Simulation summary

## pyrochlore In<sub>2</sub>Ge<sub>2</sub>O<sub>7</sub>, at 6 GPa
DFT (PBEsol) results
static dielectric constant: 17.4

## monoclinic TaNbO<sub>5</sub> (P2/m, #10), -1% biaxial strain in the (100) plane
DFT (PBEsol) results
longest distance from Ta to its first shell of neighbours: 2.053 Å
strain normal to the (100) plane: -0.042 %

## 8H-ZnS, -4.5% biaxial strain in the (0001) plane, other dimensions held
HSE06@PBE results
theoretical band gap: 3.70 eV
experiment: unstrained ZnS (8H, P63mc): band gap 3.83 eV

## AgGa4 (P-6m2)
r2SCAN meta-GGA results
remark: doubtful: it includes the strain energy of another functional's geometry
formation energy: 0.10 eV per atom

## body-centered cubic Li
DFT (PBEsol) results
elastic constant C44: 10.72 GPa
Poisson's ratio (Hill average): 0.359
experiment: C44 10.8 GPa (bcc, single crystal, 78 K, adiabatic), Poisson's ratio 0.36 (bcc, 298 K)

## rhombohedral ordered Zr<sub>0.5</sub>Hf<sub>0.5</sub>O<sub>2</sub> (R-3m, #166)
MACE-MPA-0 (machine-learned potential) results
volume: 11.2 Å³ per atom

## trigonal TlAlPAs (P3m1, #156)
PBE+D3 results
bulk modulus: 58 GPa

## tetragonal ordered Ga<sub>0.6</sub>Al<sub>0.4</sub>N (I-4m2, #119)
DFT (PBEsol) results
volume: 11.0 Å³ per atom

## tetragonal FeCuCdAl (P4mm, #99), at 8 GPa
PW91 results
magnetic moment: 0.52 μB per atom

## monoclinic Hf<sub>2</sub>SnGeO<sub>8</sub> (P2/m, #10)
SevenNet-0 (machine-learned potential) results
remark: without LO-TO splitting
highest zone-center phonon: 757 cm⁻¹

## NdPd2Si2 (I4/mmm, #139), under biaxial strain of +2.4% in the (001) plane, other dimensions fixed
r2SCAN meta-GGA results
magnetic moment: 0.67 μB per atom

## Ba2FeVO6 (P4/mmm)
r2SCAN meta-GGA results
density of states within about 0.2 eV of the Fermi level: 0.149 states/eV per atom
spin polarisation near the Fermi level: -32.39 %
largest spin moment on one atom: 3.874 μB

## CsSrVO4 (P212121)
r2SCAN meta-GGA results
magnetic moment: 0.00 μB per atom

## cubic SrCl<sub>2</sub>
DFT (PBEsol) results
lattice constant a: 6.917 Å
density: 3.182 g/cm³
mean distance to the nearest neighbour: 2.995 Å
experiment: a = 6.98 Å (C1 (fluorite or antifluorite type)), density 3.05 g/cm³ (288 to 298 K)

## ScSbSeTe2, sheet
TPSS results
remark: doubtful
electron affinity: 4.28 eV

## trigonal CdZn<sub>5</sub>SeTe<sub>5</sub> (P3m1, #156)
DFT (PBE) results
hole mass (harmonic mean over directions): 0.296 m_e

## hexagonal PtTe (P6<sub>3</sub>/mmc, #194)
PW91 results
density of states within about 0.2 eV of the Fermi level: 0.545 states/eV per atom
mean Fermi velocity: 6.662 10⁵ m/s

## trigonal WSiC<sub>2</sub> (P3m1, #156)
MACE-MPA-0 (machine-learned potential) results
volume: 11.4 Å³ per atom

## cubic AgCu<sub>2</sub>In (F-43m, #216), at 6 GPa
r2SCAN+SOC results
theoretical band gap: 0.00 eV

## cubic InW<sub>3</sub> (Fm-3m, #225)
DFT (PBEsol) results
bulk modulus: 252 GPa

## hexagonal NiFe (P-6m2, #187)
TPSS results
magnetic moment: 1.57 μB per atom
experiment: NiFe (alloy, Fm-3m): saturation moment per atom 1.64 μB (magnetic induction)

## orthorhombic ordered NiGe<sub>0.5</sub>Si<sub>0.5</sub> (Pmc2<sub>1</sub>, #26), -1.5% biaxial strain in the (001) plane
SevenNet-l3i5 (machine-learned potential) results
energy relative to the unstrained cell: 2.280 meV/atom
mean in-plane stress, positive in tension: -1.914 GPa

## monoclinic Cd<sub>3</sub>Zn<sub>2</sub>S<sub>3</sub>Se<sub>2</sub> (Cm, #8)
PET-MAD-S 1.6 (machine-learned potential) results
volume: 24.1 Å³ per atom

## orthorhombic AlBSb<sub>2</sub> (Pmma, #51), at 1.5 GPa
rev-vdW-DF2 results
longest distance from Sb to its first shell of neighbours: 2.342 Å
change in volume: -16.92 %